Computed values

According to r²SCAN, C8 Mo1 V15 (No. 8) has a mean atomic volume of 11 A^3/atom. According to HSE06+D3, SrSbS2F (P4/nmm) has a mean atomic volume of 21 A^3/atom. At the rev-vdW-DF2 level, Ge1 In1 Te1 (No. 166) shows a mean atomic volume of 32 A^3/atom. At the r2SCAN+rVV10 level, magnesium indium sulfide (No. 12) shows a mean atomic volume of 21 A^3/atom. As measured, MgIn2S4 (Fd-3m) has a volume of 21.80 Å³/atom (diffraction). According to HSE, In2 Sn1 Te1 (No. 122) has a mean atomic volume of 37 A^3/atom. At the r²SCAN level, Be35 Ir1 O36 (No. 156) shows a mean atomic volume of 7 A^3/atom. According to r2SCAN+rVV10, In5 Mg3 (No. 139) has a mean atomic volume of 23 A^3/atom. According to r2SCAN+rVV10, In3 K1 Pt1 (No. 107) has a mean atomic volume of 27 A^3/atom. According to r²SCAN, O5 Sr3 Ti1 (No. 140) has a mean atomic volume of 15 A^3/atom. At the r²SCAN level, N2 Sm1 Th1 (No. 166) shows a mean atomic volume of 17 A^3/atom. At the r²SCAN level, ordered W0.6875Mo0.3125 (No. 6) shows a mean atomic volume of 16 A^3/atom. According to r²SCAN, manganese mononitride (No. 216) has a mean atomic volume of 11 A^3/atom. According to r²SCAN, RbCdAuS2 (Pcca) has a mean atomic volume of 28 A^3/atom. Measurements on it find a volume of 27.03 Å³/atom (diffraction). At the r²SCAN level, Fe5Al2Si (I4/mmm) shows a mean atomic volume of 12 A^3/atom. According to r2SCAN+rVV10, As2 Ba1 Rh1 (No. 63) has a mean atomic volume of 23 A^3/atom. According to r²SCAN, Nb4 O13 Sr4 Ta2 (No. 139) (spin polarisation off) has a mean atomic volume of 14 A^3/atom. According to r2SCAN+D4, NbS3-HP (P21/m) has a mean atomic volume of 19 A^3/atom. According to r2SCAN+rVV10, Sc6ReSb2 (P-62m) has a mean atomic volume of 22 A^3/atom. At the r²SCAN level, Ti3Al (P63/mmc) shows a mean atomic volume of 17 A^3/atom. In experiments on it, the volume is 16.72 Å³/atom (300 K, diffraction). According to r²SCAN, Na16Pt7GeH16F64 (C2/m) has a mean atomic volume of 11 A^3/atom. According to r²SCAN, La2Pd6P3 (P-62m) has a mean atomic volume of 18 A^3/atom. At the r2SCAN+rVV10 level, Al2 Ge2 O7 (No. 15) shows a mean atomic volume of 11 A^3/atom. When it is measured, the volume is 11.39 Å³/atom (diffraction). At the r²SCAN level, Al4 Co5 Mn1 (No. 123) shows a mean atomic volume of 11 A^3/atom. At the r²SCAN level, Mg3In2O6 (Pmc21) shows a mean atomic volume of 11 A^3/atom.